Calculated properties

TiTa3Nb2C6 (P3m1, No. 156) by DFT-PBEsol -> intrinsic resistivity at 300 K 19.0 micro-ohm cm
ordered TiIn0.5Al0.5 (P4/mmm, No. 123) by DFT-PBEsol -> intrinsic resistivity at 300 K 20.9 micro-ohm cm
ZnLi3 (I4/mmm, No. 139), in the ZnAl3 lattice by DFT-PBEsol -> intrinsic resistivity at 300 K 12.5 micro-ohm cm
Ca2Zn3 (P-3m1, No. 164) by DFT-r2SCAN -> intrinsic resistivity at 300 K 16.2 micro-ohm cm
Pd5Cu (P-62m, No. 189) by DFT-PBEsol -> intrinsic resistivity at 300 K 29.7 micro-ohm cm
BaAg5 (P6/mmm, No. 191) by DFT-r2SCAN -> intrinsic resistivity at 300 K 21.8 micro-ohm cm
LaCo2B2 (Fddd, No. 70), in the YCo2B2 lattice by DFT-PBEsol -> intrinsic resistivity at 300 K 27.1 micro-ohm cm [observed: unstrained LaCo2B2 (I4/mmm): resistivity 70 μΩ cm (polycrystal, 300 K, DC four-probe)]
BaCuGa (P-6m2, No. 187), in the BaPdGa lattice by DFT-PBEsol -> intrinsic resistivity at 300 K 59.8 micro-ohm cm
Y4RuZn3 (P4/mmm, No. 123) by DFT-r2SCAN -> intrinsic resistivity at 300 K 42.2 micro-ohm cm
ScVB4 (Immm) by DFT-PBEsol -> intrinsic resistivity at 300 K 10.5 micro-ohm cm
TaPtSi (P63mc) by DFT-PBEsol (remark: doubtful) -> intrinsic resistivity at 300 K 101.6 micro-ohm cm
Cu6InSb (P-6m2) by DFT-r2SCAN -> intrinsic resistivity at 300 K 11.0 micro-ohm cm